First-principles data

formula & symmetry & case & functional & remark & result & experimental value \\
\hline
Sr2TiSnO6 & I4/m & -3% biaxial strain in the (100) plane & DFT-PBEsol & doubtful & electron band mass 0.74 m0 & - \\
CaZn₉Co₂ & #191 & - & DFT-PBE & - & atomic volume 15 Å³/atom & - \\
Al₁₀P₈SbAs & #6 & - & DFT (LDA) & - & hole effective mass m_h* harmonically averaged over directions 0.312 m0 & - \\
Ba₂BiIrO₆ & #225 & - & LAK & - & net spin moment 0.2 Bohr magnetons per atom & - \\
Ca₂H₃NO₆ & #189 & - & DFT-PBEsol & - & average ε_∞ 3.075; directionally averaged long-wavelength refractive index 1.754; refractive index difference n_e − n_o -0.117 & - \\
MgTiO3 & I4/mcm & - & DFT-r2SCAN & doubtful & hole effective mass m_h* harmonically averaged over directions 0.684 m0 & - \\
In₃Al₂P₅ & #119 & +2% biaxial strain in the (001) plane & DFT-PBEsol & - & ε_zz (z normal to the (001) plane) -2.274 % & - \\
Ni₃Pd & #59 & - & DFT-PBE & - & atomic volume 12 Å³/atom & - \\
HfGe2SiO8 & P3 & +2.4% biaxial strain in the (0001) plane & CHGNet 0.3.0 (machine-learned potential) & - & strain energy 2.582 meV atom⁻¹; mean in-plane normal stress in the tension-positive convention 0.843 GPa & - \\
RhCoAl₂ & #225 & - & SevenNet-0 (machine-learned potential) & - & VRH shear modulus G 43.47 GPa; Hill-averaged Young's modulus 121.1 GPa; elastic tensor component C11 211.9 GPa; elastic tensor component C12 177.1 GPa; elastic tensor component C44 78.94 GPa; Voigt-Reuss-Hill Poisson ratio ν_VRH 0.393 & - \\
CrMoN₂ & #166 & - & DFT-r2SCAN & not the ground state & net spin moment 0.7 Bohr magnetons per atom & - \\
LaFeTe₃ & #221 & - & DFT-PBE & - & electronic density of states near the Fermi level (within about 0.2 eV) 1.393 states/eV per atom; spin polarization near the Fermi level -64.74 %; maximum atom-resolved spin moment 2.371 μ_B & - \\
Y2Ge2S5 & - & sheet & DFT-PBE & - & average nearest-neighbor distance 2.693 Å; z_max − z_min of the atomic positions 12.35 Å; length of lattice vector a 3.960 Å; avg. NN distance at the Y site (6 neighbors) 2.767 Å & - \\
GdScO₃ & #156 & - & SevenNet-0 (machine-learned potential) & - & atomic volume 13 Å³/atom & GdScO3 (Pnma): volume 12.47 Å³/atom (diffraction) \\
Mn2CoAgSb2 & R3m & -3% uniaxial strain along [11-20], other dimensions held & DFT-PBE & - & net spin moment 1.3 Bohr magnetons per atom & - \\
BiRuO3 & R3m & - & DFT-PBE & doubtful & spin polarization near the Fermi level -45.74 % & - \\